Simulation summary

- BaFeS2O8 [P-3m1], -0.75% uniaxial strain along [0001]: DFT (r2SCAN) average volume per atom 14.4 Å3/atom
- MgLa₂ZrO₆ [R3̄], biaxially strained by +1.5% in the (0001) plane: DFT (r2SCAN) average volume per atom 13.4 Å3/atom
- Ta₃Ni₄ [I4/mmm], biaxially strained by -1.6% in the (110) plane: DFT (PBEsol) average volume per atom 13.2 Å3/atom
- Hf₄Se₂TeS₅ [Cm]: r²SCAN+rVV10 average volume per atom 24.6 Å3/atom
- Al4NAs3 [Amm2], at 2 GPa: DFT (PBEsol) average volume per atom 18.7 Å3/atom
- C₄HN₅ [P2₁/c]: r²SCAN+D3(BJ) average volume per atom 12.2 Å3/atom; vs experimental value: volume = 12.52 Å³/atom (110 K, diffraction)
- NbCo₃Ni₂ [P4/mmm]: DFT (PBEsol) average volume per atom 11.5 Å3/atom
- BaSrHf₂O₆ [R3m]: SevenNet-0 (machine-learned potential) average volume per atom 14.5 Å3/atom
- BaSrCo₄P₈ [P4/mmm], biaxially strained by +2% in the (001) plane: SevenNet-l3i5 (machine-learned potential) average volume per atom 17.4 Å3/atom
- α-NaCoO₂, -1% strain applied along the [11̄00] axis: PET-OMat-S (machine-learned potential) average volume per atom 9.6 Å3/atom
- Hf₃ZrSe₃Te₅ [P3m1], 1 GPa: HSE06+D3(BJ) average volume per atom 25.6 Å3/atom
- VWZn [P3m1], biaxially strained by -2% in the (112̄0) plane: BEEF-vdW average volume per atom 14.4 Å3/atom
- C₈H₂₀AuF₆N₄P [C2/m], 2 GPa: r²SCAN+D3(BJ) average volume per atom 8.2 Å3/atom; vs experimental value: C8H20AuF6N4P (C2/m) at ambient pressure: volume = 9.40 Å³/atom (90 K, diffraction)
- β-tridymite SiO2 [P63/mmc]: BKS (force field) average volume per atom 16.9 Å3/atom; vs experimental value: volume = 15.23 Å³/atom (diffraction)
- PtV₂S₆ [C2/m], 6 GPa: r²SCAN+D3(BJ) average volume per atom 15.8 Å3/atom
- Sr₄CuAg₃Zn₂ [Cm]: PET-OMat-S (machine-learned potential) average volume per atom 27.6 Å3/atom
- HfNbPtS6 [P3m1]: rev-vdW-DF2 average volume per atom 20.0 Å3/atom
- Mg₈Cu₅AuGe₂ [C2/m], 2 GPa: DFT (r2SCAN) average volume per atom 15.8 Å3/atom
- TiNi2Si6 [Immm]: DFT (PBEsol) average volume per atom 13.9 Å3/atom
- Sr₂LaNbO₆ [C2/m]: DFT (r2SCAN) average volume per atom 15.2 Å3/atom
- ZnTa₂O₆ [C2]: DFT (PBEsol) average volume per atom 12.4 Å3/atom; vs experimental value: ZnTa2O6 (Pbcn): volume = 11.32 Å³/atom (diffraction)
- SrNbPO₂ [P4/mmm]: DFT (PBEsol) average volume per atom 16.3 Å3/atom
- TiMnPd₆ [P4/mmm]: DFT (r2SCAN) average volume per atom 14.8 Å3/atom
- Cs₂CuTlF₆ [Fm3̄m]: DFT (r2SCAN) average volume per atom 18.5 Å3/atom